Computed values

compound; symmetry; system; theory; remark; result; expt.
VTaS5; I4mm, #107; at 0.5 GPa; PBE; -; density of states within about 0.2 eV of the Fermi level 0.590 states/eV per atom; -
Ag4Cu5Sn2Sb; Cm; -1.5% biaxial strain in the (001) plane; PBEsol; -; "longest distance from Sb to its first shell of neighbours 2.915 Å; strain normal to the (001) plane 2.167 %"; -
tetragonal LaOF; P4/nmm, #129; -2.4% uniaxial strain along [110]; PBEsol; -; volume 15.5 Å³/atom; unstrained LaOF (P4/nmm): volume = 16.32 Å³/atom (diffraction)
CrNaK3Cl6; R-3m, #166; -; SCAN; doubtful: it includes the strain energy of another functional's geometry; formation energy -1.94 eV/atom; -
B2 ZnAg; -; -; LDA; -; "density 9.844 g/cm³; mean distance to the nearest neighbour 2.668 Å; lattice constant a 3.080 Å; mean distance from the Zn site to its 8 nearest neighbours 2.668 Å"; a = 3.162 Å (CsCl type (B2))
Sn3N4; P31c, #159; -; HSE06@PBE; -; calculated band gap 1.44 eV; Sn3N4 (γ, spinel, Fd-3m): band gap = 1.55 eV
HgCaH3; R3c, #161; -; PET-MAD-S 1.6 (machine-learned potential); -; volume 14.0 Å³/atom; -
Fe3Co2Ni; Cmmm; -; revPBE; -; net magnetic moment 2.02 μB/atom; -
wurtzite CdSe; P63mc; -; rev-vdW-DF2; -; volume 29.8 Å³/atom; volume = 28.05 Å³/atom (diffraction)
InBiSb2Se6; R3m, #160; at 2 GPa; HSE03; doubtful: the step to a band edge, which was taken from another method's bands, may not hold here; calculated band gap 0.23 eV; -
ordered GaTe0.25Se0.25S0.5; P3m1, #156; -2.4% biaxial strain in the (0001) plane; PBEsol0; -; calculated band gap 1.49 eV; -
Mg2Cu; Fddd; -2% uniaxial strain along [010]; r²SCAN; -; "density of states within about 0.4 eV of the Fermi level 0.299 states/eV per atom; energy relative to the unstrained cell 2.305 meV/atom; uniaxial stress, positive in tension -1.918 GPa"; -
Ga6P5As; P3m1, #156; -; HSE06@PBE; -; calculated smallest direct gap 2.094 eV; -
ordered Cd0.5Zn0.5Ge2O5; Amm2, #38; on the lattice of CdZnSn4O10; r²SCAN; -; calculated smallest direct gap 0.428 eV; -
HfSiO4; P-6m2, #187; -; HSE06@PBE; -; calculated band gap 6.38 eV; HfSiO4 (amorphous): band gap = 6.0 eV
VNbCB; R3m; -; PET-OMAD-S (machine-learned potential); -; "shear modulus (Hill average) 154.0 GPa; Young's modulus (Hill average) 385.3 GPa; elastic constant C11 466.0 GPa; elastic constant C12 154.8 GPa; elastic constant C13 167.5 GPa; elastic constant C33 411.5 GPa"; -